Simulation summary

compound  space group  case  theory  remark  average volume per atom [Å³/atom]  experiment
GaIn₃Te₂SeS  Cm  -  HSE06+D3(BJ)  -  30  -
SnBaK₂I₆  R3  -0.8% uniaxial deformation along [11-20]  HSE06  -  50  -
Al₆TaTi  P4/mmm  -  r2SCAN  -  16  -
ilmenite-type TiNiO₃  -  -  HSE06  not the ground state  10  volume 10.08 Å³/atom (diffraction)
TiW₂Si₂C₅  P3m1  -  PBEsol  -  12  -
HgNa₂O₂  I4/mmm  -0.5% uniaxial deformation along [100]  PBEsol  -  15  unstrained HgNa2O2 (I4/mmm): volume 15.58 Å³/atom (diffraction)
InAgPdCo  Pmmm  -  r2SCAN  -  16  -
half-Heusler BiCoHf  -  -  r²SCAN+rVV10  -  19  -